Simulation summary

Task: estimate the HSE06 result for hexagonal TaHfN$_2$ [P6$_3$/mmc].
Answer: calculated bandgap 0.00 eV

Q: What does PBEsol give for trigonal In$_4$NAs$_3$ [P3m1] (at 4.5 GPa)?
A: The lowest zone-center optical phonon frequency (negative if imaginary) is 23.18 1/cm.

Q: What does rev-vdW-DF2 give for hexagonal boron nitride [P$\bar{6}$m2] (at 4.5 GPa)?
A: The mean atomic volume is 8.1 Å³/atom.
Experiment gives BN (F-43m) at ambient pressure a volume of 5.91 Å³/atom (diffraction).

Task: estimate the mBEEF result for tetragonal WTa$_2$ [I4/mmm].
Answer: electronic density of states near the Fermi level (within about 0.2 eV) 0.878 states/eV per atom and Fermi velocity averaged over the Fermi surface 5.637 10⁵ m/s

Q: What does PBEsol give for Nb2V2C3 [R3m]?
A: The mean atomic volume is 10.9 Å³/atom.

Q: What does PET-OMat-S (machine-learned potential) give for tetragonal Mg$_2$PbSiBi$_4$ [I$\bar{4}$]?
A: The isotropic shear modulus μ (Hill approximation) is 9.83 GPa, the E$_{VRH}$ is 26.61 GPa, the elastic constant C$_{11}$ is 38.14 GPa, the elastic constant C$_{12}$ is 26.78 GPa, the elastic constant C$_{13}$ is 25.83 GPa and the elastic constant C$_{33}$ is 40.02 GPa.

Q: What does HISS give for tetragonal GaNi$_2$Ti$_3$ [P4/mmm] (on the lattice of Sc3Ni2Ga)?
A: The total magnetic moment per atom is 0.70 μB/atom.

Q: What does PBEsol give for hexagonal aluminium antimonide [P6$_3$/mmc] (-2% biaxial strain in the (0001) plane)?
A: The mean atomic volume is 22.7 Å³/atom.
In the lab, unstrained AlSb (F-43m) shows a volume of 28.86 Å³/atom (diffraction).

Q: What does SCAN+rVV10 give for tetragonal AgYSe$_2$ [P$\bar{4}$2$_1$m]?
A: The mean atomic volume is 24.1 Å³/atom.

Q: What does HSE06 give for LiAgAl2Te4 [I-4] (remark: without LO-TO splitting)?
A: The ω$_{max}$(Γ) is 329 1/cm.

Task: estimate the r2SCAN result for orthorhombic PbMn$_4$Ba$_2$Ge$_3$ [Amm2] (remark: doubtful: it relaxed to a cell whose proportions differ from the given one's by over 8%).
Answer: formation energy from the elements -0.41 eV atom⁻¹

Task: estimate the PBEsol result for hexagonal Ti$_3$Zr$_3$Si$_2$P [P$\bar{6}$2m].
Answer: elastic constant C$_{33}$ 227.3 GPa, elastic constant C$_{44}$ 115.6 GPa, Poisson's ratio ν$_H$ in the Hill approximation 0.238, longitudinal sound velocity v$_l$ (polycrystalline) 7.154 km/s, polycrystalline shear wave velocity 4.192 km/s and Debye temperature Θ$_D$ from the average sound velocity 541.0 K

Task: estimate the PBEsol+SOC result for tetragonal GaCo$_2$LiSe$_4$ [I$\bar{4}$2m].
Answer: maximum local spin moment 2.049 μ_B and maximum absolute m$_{orb}$ over all atomic sites 0.167 μ_B

Q: What does r2SCANh give for orthorhombic CSi$_{11}$ [Pmm2] (remark: doubtful)?
A: The calculated bandgap is 0.27 eV.

Q: What does CAM-B3LYP give for trigonal AlGa$_5$As$_4$Sb$_2$ [P3m1]?
A: The calculated bandgap is 2.90 eV.

Q: What does HSE06 give for tetragonal CdSiN$_2$ [I$\bar{4}$2d] (+1.2% biaxial strain in the (001) plane)?
A: The calculated bandgap is 3.02 eV.

Task: estimate the vdW-DF-cx+U result for tetragonal MoWSrBaO$_8$ [I$\bar{4}$] (remark: doubtful).
Answer: m$_e$* 2.98 m_0

Task: estimate the HSE06 result for hexagonal CuCeGe [P6$_3$/mmc] (+1.6% biaxial strain in the (0001) plane).
Answer: calculated bandgap 0.00 eV

Task: estimate the HSE06 result for monoclinic AlGaS$_3$ [Cc] (+1.5% uniaxial strain along [001]).
Answer: calculated direct band gap 3.323 eV

Task: estimate the r2SCAN result for tetragonal ScCsO$_2$ [P4/nmm].
Answer: lowest zone-center optical phonon frequency (negative if imaginary) 62.24 1/cm, lattice thermal conductivity at 300 K, averaged over x, y and z 4.574 W/(m K), basal-plane (⊥ c) lattice thermal conductivity at T = 300 K 6.022 W/(m K) and orientation-averaged phonon thermal conductivity at 300 K for isotopically pure material 4.583 W/(m K)

Task: estimate the r2SCAN result for hexagonal BiAuSr [P$\bar{6}$m2].
Answer: formation energy from the elements -0.80 eV atom⁻¹

Task: estimate the r2SCAN result for tetragonal PtCu$_2$Ni [P4/mmm].
Answer: formation energy from the elements -0.07 eV atom⁻¹

Task: estimate the MACE-MPA-0 (machine-learned potential) result for monoclinic ZnAuLa$_2$ [Pm] (remark: doubtful).
Answer: bulk modulus K 50 GPa

Q: What does PBEsol give for MoNbCu3Al3 [P4mm] (remark: without LO-TO splitting)?
A: The ω$_{max}$(Γ) is 363 1/cm.

Task: estimate the PET-MAD-S 1.6 (machine-learned potential) result for Ba3SrSSe3 [Pmmm].
Answer: isotropic shear modulus μ (Hill approximation) 26.63 GPa, E$_{VRH}$ 65.92 GPa, frequency of the highest optical mode at Γ in the computed cell 195.6 1/cm, ΔH$_{mix}$ relative to Ba$_4$SSe$_3$ (Pmmm) and Sr$_4$SSe$_3$ (Pmmm) 8.574 meV per atom, Poisson's ratio ν$_H$ in the Hill approximation 0.237 and longitudinal sound velocity v$_l$ (polycrystalline) 4.072 km/s

Task: estimate the MACE-MPA-0+D3(BJ) (machine-learned potential) result for MgZnGeO4 [Imma].
Answer: Debye temperature Θ$_D$ from the average sound velocity 563.9 K

Task: estimate the HSE06 result for orthorhombic ZnPd$_4$La [Cmmm].
Answer: formation energy from the elements -0.88 eV atom⁻¹

Task: estimate the HSE06 result for HgBe5S3Se3 [P3m1].
Answer: formation energy from the elements -0.84 eV atom⁻¹

Q: What does PBEsol give for W3Fe5 [P4/mmm] (remark: without LO-TO splitting)?
A: The ω$_{max}$(Γ) is 278 1/cm.

Q: What does PBEsol give for hexagonal SnGe [P$\bar{6}$m2] (-2% uniaxial strain along [0001])?
A: The electronic density of states near the Fermi level (within about 0.2 eV) is 0.053 states/eV per atom, the energy relative to the unstrained structure is 4.332 meV per atom and the uniaxial stress (tension positive) is -2.329 GPa.

Task: estimate the DD-PBE0 result for BaSrMgTe3 [Cmcm, no. 63] (constrained to the BaCaMgTe3 lattice).
Answer: calculated bandgap 2.41 eV

Q: What does r2SCAN give for cubic In$_4$Mo [Im$\bar{3}$m]?
A: The lowest zone-center optical phonon frequency (negative if imaginary) is 38.94 1/cm.